Simulation summary

At the r2SCAN level, Fr2MgTe2 in Ibam shows a ΔE$_f$ of -1.2 eV/atom.

At the HSE06 level, Sr$_2$ZnCd$_3$Ga$_2$Si$_2$ in C2 shows a ΔE$_f$ of -0.3 eV/atom.

At the r2SCAN level, CaNiSi2 in R-3m shows a ΔE$_f$ of -0.6 eV/atom.

According to HSE06, Ti$_4$V$_4$C$_3$N in I4mm has a ΔE$_f$ of -0.9 eV/atom.

According to r2SCAN+rVV10, MnCoPtAl in F-43m has a ΔE$_f$ of -0.7 eV/atom.

According to RPA@r2SCAN, NiB in Cmcm has a ΔE$_f$ of -0.2 eV/atom. Experimentally, it has a formation enthalpy of -46 kJ/mol (quoted from thermochemical reference data).

At the PBEsol+D3 level, LaAlSeS in Pm shows a ΔE$_f$ of -1.5 eV/atom.

At the SCAN level, Ni$_2$AgIn in P4/mmm shows a ΔE$_f$ of 0.0 eV/atom.

According to r2SCAN, AuSn$_2$Sb in R-3m has a ΔE$_f$ of 0.0 eV/atom.

At the SevenNet-0 (machine-learned potential) level, Ba$_3$Hf$_2$TiO$_9$ in P-3m1 shows a ΔE$_f$ of -3.3 eV/atom.

According to LDA, Cu$_2$HgGeSe$_2$Te$_2$ in Fmm2 (remark: doubtful: it includes the strain energy of another functional's geometry) has a ΔE$_f$ of -0.1 eV/atom.

At the HSE06 level, Sr$_3$BrCl$_5$ in Amm2 (remark: doubtful: it includes the strain energy of another functional's geometry) shows a ΔE$_f$ of -2.6 eV/atom.